First-principles data

At the MACE-MPA-0 (machine-learned potential) level, SrCaO2 (I41/amd) shows a volume per atom of 15.9 Å³/atom.

At the PET-OMat-S (machine-learned potential) level, Au₈Sn intermetallic (I4/mmm) shows a volume per atom of 18.6 Å³/atom.

According to LDA, IrRh₂ intermetallic (I4/mmm) has a volume per atom of 13.5 Å³/atom.

At the GFN1-xTB (tight binding) level, ordered PbSe₀.₅S₀.₂₅Te₀.₂₅ (Cm) (uniaxially strained by +1% along [001]) shows an E(ε) − E(0) of 0.337 meV per atom and a uniaxial stress σ (positive in tension) of 0.370 GPa.

According to SevenNet-l3i5+D3(BJ) (machine-learned potential), ordered BeZnTe₁.₅S₀.₅ (Pm) has a polycrystalline transverse sound velocity of 2.145 km/s and a θ_D from the mean sound velocity of 251.9 K.

At the r2SCAN level, ordered Mg₀.₂₅Zn₀.₂₅Cd₀.₂₅Hg₀.₂₅Se (I4̄) (remark: without LO-TO splitting) shows an ω_max(Γ) of 275 cm⁻¹.

At the LDA level, Ti₂Ni₅Pd intermetallic (C222) shows a volume per atom of 11.6 Å³/atom.

At the BLYP level, NaTlSSe (I2₁2₁2₁) (remark: doubtful: it relaxed to a cell whose proportions differ from the given one's by over 8%) shows an E_f of -0.68 eV per atom.

According to PBEsol, YPd₆Ga intermetallic (P4/mmm) has a density of states within about 0.2 eV of the Fermi energy of 0.681 states/eV per atom, a G_VRH of 52.02 GPa, a Young's modulus (Voigt–Reuss–Hill average) of 141.1 GPa, a C11 of 200.3 GPa, a C12 of 137.8 GPa and a C13 of 147.9 GPa.

At the TM level, TiSn₂S₃Se₃ (P3m1) shows a harmonic average of the effective mass of holes over crystal directions of 0.203 m_e.

According to GW (G₀W₀@HSE06), Sn₂TiO₄ (tin titanium oxide) (P3̄m1) has a calculated E_g (direct) of 3.322 eV. Experimentally, Sn2TiO4 (P42/mbc) has an optical gap of 1.5 eV (roughly, the onset of the photovoltage, at an unstated temperature, by surface photovoltage spectroscopy, on a powder).

According to PBEsol, AlTaSe₄ (aluminum tantalum selenide) (P2/c) has a volume per atom of 21.6 Å³/atom.